SevenNet-l3i5 (machine-learned potential) run on MnFe3 (P-6m2) finished: relative energy E_rel (reference: Cmmm structure) = -74.02 meV/atom
PBEsol run on Mg2GeO2S2 (Cm, no. 8), +1.2% isotropic strain within the (001) plane finished: lattice constant a = 11.73 Å, b-axis length = 6.781 Å, cell length c = 5.431 Å, theoretical density = 3.342 g/cc, mean nearest-neighbour (NN) spacing = 2.016 Å, smallest first-neighbour distance of magnesium = 2.100 Å
r2SCAN run on MoAg intermetallic (Cmmm, no. 65) finished: density of states within about 0.2 eV of the Fermi energy = 0.651 states/eV per atom, ⟨vF⟩ = 5.983 10⁵ m/s
PBE run on zinc blende CdS (F-43m, no. 216), +1.5% isotropic strain within the (110) plane finished: hole eff. mass (directional harmonic avg.) = 0.301 mₑ; vs measured: unstrained CdS (P63mc): hole mass = 0.8 m_e (density-of-states)
GLLB-SC run on gallium aluminum nitride (GaAl2N3) (Cm, no. 8) finished: calculated energy band gap = 4.95 eV; vs measured: GaAl2N3 (alloy, P63mc): band gap = 4.87 eV (film, optical transmittance and reflectance)
PET-OMat-S (machine-learned potential) run on vanadium sulfide (VS2), ultrathin sheet, -0.75% uniaxial strain along the shortest lattice vector finished: strain energy Es = 0.464 meV/atom, σ2D (uniaxial, tensile positive) = -0.699 N/m
rev-vdW-DF2 run on MnTiO2Br2 (Pmm2, no. 25), +1% isotropic strain within the (001) plane finished: longest O–X distance (X = first-shell neighbor) = 2.113 Å, εzz (z normal to the (001) plane) = -0.900 %
WC run on GeHfO3 (Pm-3m, no. 221), 3 GPa finished: electron effective mass m* = 0.27 mₑ
PBEsol run on Cu2AuAg (Pmm2), -0.5% biaxial strain in the (001) plane finished: lattice constant a = 2.737 Å, b-axis length = 4.310 Å, cell length c = 4.847 Å, theoretical density = 12.54 g/cc, mean nearest-neighbour (NN) spacing = 2.677 Å, smallest first-neighbour distance of silver = 2.682 Å
EAM (force field) run on TiCoAgAl intermetallic (P4mm, no. 99) (remark: doubtful: it relaxed to a cell whose proportions differ from the given one's by over 8%) finished: elastic stiffness coefficient c44 = 48.40 GPa, Poisson's ratio (Hill) = 0.345, longitudinal sound speed in the polycrystalline material = 4.974 km/s, shear sound speed (polycrystalline) = 2.417 km/s, ΘD (elastic) = 322.6 K
PET-OMAD-S (machine-learned potential) run on orthorhombic BaCl2 finished: average volume per atom = 28.4 A^3/atom; vs measured: volume = 29.24 Å³/atom (diffraction)
PBEsol run on cobalt germanide (CoGe) (P63/mmc, no. 194) finished: density of states within about 0.2 eV of the Fermi energy = 0.929 states/eV per atom, relative energy E_rel (reference: C2/m structure) = 524.3 meV/atom
rSCAN run on Ga2Ir intermetallic (P4/mmm, no. 123), using the Ga2Cu cell parameters finished: density of states within about 0.2 eV of the Fermi energy = 0.355 states/eV per atom, ⟨vF⟩ = 8.428 10⁵ m/s
HSE06 run on Mo3CrN4 (C2/m), +1.5% uniaxial strain along [0001] finished: largest single-site spin moment (m_max) = 2.270 Bohr magnetons
r2SCAN run on Al2AsSb (R3m, no. 160), +0.8% isotropic strain within the (0001) plane finished: hole eff. mass (directional harmonic avg.) = 0.214 mₑ
MACE-MPA-0 (machine-learned potential) run on Ca4SeTe3 (P-4m2, no. 115) finished: min. optical phonon freq. at Γ (imag. as negative) = 24.33 cm^-1